When MgLi2SiS4 [I-4, tetragonal] is calculated with DFT (r2SCAN), the V/N is 20 Å³/atom.

We ran DFT (r2SCAN) on RuTiBa2O6 [P4/mmm, tetragonal] and found that its V/N is 13 Å³/atom.

When GaLiC4N4 [P-43m, cubic] is calculated with DFT (r2SCAN), the V/N is 21 Å³/atom.

When MgCd2ZnS4 [P-42m] is calculated with hybrid DFT (HSE06), the V/N is 23 Å³/atom.

We ran DFT (r2SCAN) on Cd4SSe2Te [P2/m] and found that its V/N is 24 Å³/atom.

We ran DFT (PBEsol) on CdPd6Pt [P4/mmm, tetragonal] and found that its V/N is 15 Å³/atom.

We ran DFT (PBEsol) on Mo5V4Al [P4/mmm, tetragonal] and found that its V/N is 14 Å³/atom.

We ran DFT (PBEsol) on Co3RuY2 [R-3m, rhombohedral] and found that its V/N is 15 Å³/atom.

We ran HSE06+D3 on C3H5AuIN [P2_1/m, monoclinic] and found that its V/N is 15 Å³/atom.

We ran PET-MAD-S 1.6+D3(BJ) (machine-learned potential) on Sb2Ga2SSe5 [Cm] and found that its V/N is 24 Å³/atom.

We ran SevenNet-0 (machine-learned potential) on ZnSnPbTe3 [I4mm, tetragonal] and found that its V/N is 32 Å³/atom.

We ran r²SCAN+D3(BJ)+SOC on A15 PdV3 (+1.5% uniaxial strain along [111]) and found that its V/N is 13 Å³/atom. When unstrained PdV3 (Pm-3n) is measured, the volume is 13.96 Å³/atom (diffraction).

When ZnBe3STe3 [R3m, rhombohedral] is calculated with PET-OMat-S (machine-learned potential), the V/N is 22 Å³/atom.

When S (elemental sulfur) [P4_2/mnm, tetragonal] is calculated with HSE06+D3(BJ), the V/N is 22 Å³/atom. As measured, S (Fddd) has a volume of 25.32 Å³/atom (diffraction).

When SnNS3 [R-3, rhombohedral] (-1.2% uniaxial strain along [11-20]) is calculated with r²SCAN+rVV10, the V/N is 20 Å³/atom.

When C10H22MgN4O16P4 [P-1, triclinic] is calculated with rVV10, the V/N is 9 Å³/atom. Experiment gives it a volume of 9.42 Å³/atom (294 K, diffraction).

We ran r²SCAN+D3(BJ) on PtNb2S6 [C2/m] (at 1.5 GPa) and found that its V/N is 19 Å³/atom.

When Co2B (dicobalt boride) [P6_3/mmc, hexagonal] is calculated with DFT (PBEsol), the V/N is 9 Å³/atom. When Co2B (I4/mcm) is measured, the volume is 8.85 Å³/atom (diffraction).

We ran SevenNet-l3i5 (machine-learned potential) on Cu2SrGeS4 [P3_221, trigonal] and found that its V/N is 21 Å³/atom. As measured, Cu2SrGeS4 (P32) has a volume of 20.81 Å³/atom (diffraction).

We ran PET-OMat-S (machine-learned potential) on Ni3Mn2 [R-3m, rhombohedral] and found that its V/N is 11 Å³/atom.

When Mo2Al2WC5 [R3m, rhombohedral] is calculated with PET-OMAD-S (machine-learned potential), the V/N is 10 Å³/atom.

When Mg4BC [P-3m1, trigonal] (P-3m1 order with 0% unlike pairs) is calculated with TM, the V/N is 15 Å³/atom.

When Au4PdY [R3m, rhombohedral] is calculated with HISS, the V/N is 19 Å³/atom.

When CdZn4O5 [I4/mmm] (-2% biaxial strain in the (001) plane) is calculated with hybrid DFT (HSE06), the V/N is 10 Å³/atom.